Computed values

| formula | symmetry | system | theory | result | measured |
|---|---|---|---|---|---|
| tetragonal potassium azide | I4/mcm | ε_[100] = -3%, uniaxial | LDA | computed direct gap Eg,dir 4.071 eV | - |
| CsLiS2Zn | I-4m2 | - | DSH | computed direct gap Eg,dir 4.767 eV | - |
| ordered AlP0.75Sb0.25 | R3m | ε_[0001] = +2.4%, uniaxial | HSE06 | computed direct gap Eg,dir 1.315 eV | - |
| N5Nb2Ta | Cmc21 | - | HSE06 | computed direct gap Eg,dir 2.009 eV | - |
| K2PbTiTe4 | P2/m | - | HSE06 | computed direct gap Eg,dir 0.436 eV; hole eff. mass (directional harmonic avg.) 0.244 m₀ | - |
| CdZn3O4 | Amm2 | on the lattice of MgZn3O4 | M08-SO | computed direct gap Eg,dir 4.557 eV | CdZn3O4 (alloy, P63mc): band gap = 2.46 eV (film, near-band-edge luminescence) |
| ScInN2 | R-3m | +1.5% biaxial strain in the (0001) plane | DD-r²SCANH | computed direct gap Eg,dir 2.615 eV | - |
| Cd4S2SeTe | R3m | ε_[1-100] = -0.75%, uniaxial | HSE06 | computed direct gap Eg,dir 0.738 eV | - |
| K2HgSiS2Se2 | C2 | - | HSE06 | computed direct gap Eg,dir 2.400 eV | - |
| AgGaGeSe4 | I-4 | - | vdW-DF-cx | computed direct gap Eg,dir 1.265 eV | Ag0.5Ga0.5Ge0.5Se2 (alloy, I-42d): band gap = 1.86 eV |
| ordered Sn0.5Ge0.5O2 | I-4m2 | - | r²SCANh | computed direct gap Eg,dir 3.542 eV | - |
| orthorhombic silicon(IV) sulfide | - | - | CAM-B3LYP | computed direct gap Eg,dir 7.274 eV | - |
| Ga3Ge2O14SbSr3 | P321 | (0001) in-plane biaxial strain of +3% | SOGGA | computed direct gap Eg,dir 3.074 eV | - |
| FrI4Rb3 | Cmmm | - | PBEsol | computed direct gap Eg,dir 3.671 eV | - |
| B4P2AsSb | Amm2 | at 2.5 GPa | GFN1-xTB (tight binding) | computed direct gap Eg,dir 1.094 eV | - |
| barium zirconium oxide (BaZrO3) | I4/mcm | - | HSE06 | computed direct gap Eg,dir 4.855 eV | BaZrO3 (cubic perovskite, Pm-3m): smallest direct gap = 4.89 eV (UV-visible transmittance) |
| tribarium diantimonide (Ba3Sb2) | P-3m1 | at the lattice parameters of Ba3Bi2 | rev-vdW-DF2 | computed direct gap Eg,dir 0.612 eV | - |
| C5Si4Ti | I-4 | - | HSE06 | computed direct gap Eg,dir 2.753 eV | - |
| w-boron nitride | P63mc | (11-20) in-plane biaxial strain of -1% | revM11 | computed direct gap Eg,dir 15.48 eV | BN (hexagonal (layered), P63/mmc): smallest direct gap = 6.42 eV (film, 300 K, photocurrent excitation spectroscopy) |
| CsCdZn3As3 | Pmm2 | - | r²SCAN0 | computed direct gap Eg,dir 1.687 eV | - |
| Mg2SiO4 | Cmc21 | at 20 GPa | r2SCAN | computed direct gap Eg,dir 6.724 eV | Mg2SiO4 (forsterite, Pnma) at ambient pressure: band gap = 8.4 eV (single crystal) |
| CdS2Te3Zn4 | R3m | (10-10) in-plane biaxial strain of -0.8% | HSE06 | computed direct gap Eg,dir 1.333 eV; energy relative to the unstrained structure 1.024 meV per atom; average in-plane stress (tensile positive) -0.779 GPa | - |
| CsH4KRb2 | P4/mmm | - | PBEsol | computed direct gap Eg,dir 1.968 eV | - |
| CaCl4Cu2 | P-42m | - | r2SCAN | computed direct gap Eg,dir 2.031 eV | - |
| platinum(II) sulfate (PtSO4) | I-4 | - | HSE06 | computed direct gap Eg,dir 3.762 eV | - |
| Mg2PbSb4Si | I-4 | (001) in-plane biaxial strain of -0.8% | HSE12 | computed direct gap Eg,dir 1.107 eV; energy relative to the unstrained structure 0.757 meV per atom; average in-plane stress (tensile positive) -0.460 GPa | - |
| HgMg2N2 | C2/m | - | r²SCANh | computed direct gap Eg,dir 2.505 eV | - |
| HI2KSn | P21/m | - | DD-RSH-CAM | computed direct gap Eg,dir 3.606 eV | - |
| MgHg4Se5 | I-4 | - | HISS+SOC | computed direct gap Eg,dir 0.801 eV; hole eff. mass (directional harmonic avg.) 0.160 m₀ | - |
| V2RuNiSn2 | I-42d | - | r²SCAN+rVV10 | computed direct gap Eg,dir 0.438 eV | - |
| Rb2ZnSnTe4 | I-42m | on the lattice of Rb2ZnGeTe4 | PBEsol | computed direct gap Eg,dir 0.943 eV | - |
| NaRhS2 | P-3m1 | - | DD-r²SCANH | computed direct gap Eg,dir 1.955 eV | - |